Sr2Rh [Fm-3m, cubic]
functional: LDA
remark: without LO-TO splitting
top optical phonon: 130 cm-1

ScPt2Ga4 [R-3m, rhombohedral]
functional: vdW-DF3-opt2
density of states within about 0.2 eV of the Fermi level: 0.246 states/eV per atom

Na5InO4 [P2/m, monoclinic]
functional: PBEsol
lowest optical phonon at the zone centre (negative if imaginary): 63.90 cm⁻¹

Hf3BN2 [Immm], -1.5% biaxial strain in the (001) plane
functional: HSE03
volume: 12.1 Å³/atom

ZrCu3S4 [I-42m]
functional: r2SCAN
energy of formation: -0.80 eV/atom

La3LuAg4O4 [I4mm]
functional: PBEsol
density of states within about 0.4 eV of the Fermi level: 0.232 states/eV per atom

Ga2PSb [C2/m, monoclinic]
functional: r2SCAN
volume: 20.1 Å³/atom

LaNiGe2Si [I4mm]
functional: HSE06
calculated band gap: 0.00 eV

GeSi6C [P3m1, trigonal]
functional: r2SCAN
lowest optical phonon at the zone centre (negative if imaginary): 72.58 cm⁻¹

lithium iron dioxide [C2/m, monoclinic]
functional: MACE-MPA-0 (machine-learned potential)
volume: 9.8 Å³/atom

LiTaIrAl [F-43m, cubic]
functional: PET-OMat-S (machine-learned potential)
shear modulus (Hill average): 98.23 GPa
Young's modulus (Hill average): 249.0 GPa
elastic constant C11: 262.7 GPa
elastic constant C12: 136.0 GPa
elastic constant C44: 131.9 GPa
Poisson's ratio (Hill average): 0.267

YCo2Ni2Sn [Cmmm, orthorhombic]
functional: PET-OMat-S (machine-learned potential)
shear modulus (Hill average): 61.41 GPa
Young's modulus (Hill average): 157.9 GPa
highest zone-centre vibration of the computed cell: 307.8 cm⁻¹
energy of mixing from YNi4Sn and YCo4Sn in the Cmmm structure: 41.94 meV/atom
Poisson's ratio (Hill average): 0.285
longitudinal speed of sound in a polycrystal: 5.042 km/s

Ti4RuPd [P4/mmm, tetragonal], biaxially strained by -3% in the (001) plane, cell otherwise fixed
functional: r2SCAN
remark: doubtful: the average over energy may be far from the value at the Fermi level itself, and can even change the other way
density of states within about 0.2 eV of the Fermi level: 0.622 states/eV per atom

Hg2ZnSeTe2 [I-4m2]
functional: Stillinger-Weber (force field)
bulk modulus: 48 GPa

cubic thorium(IV) oxide, P = 9 GPa
functional: r2SCAN
remark: without LO-TO splitting
top optical phonon: 479 cm-1
experimental value: ThO2 (Fm-3m): highest zone-centre phonon 466 cm⁻¹ (by Raman spectroscopy, on a single crystal)

AgLiHgSiS4 [I-4, tetragonal], constrained to the AgLiHgSiSe4 lattice
functional: r2SCAN
lowest optical phonon at the zone centre (negative if imaginary): 33.24 cm⁻¹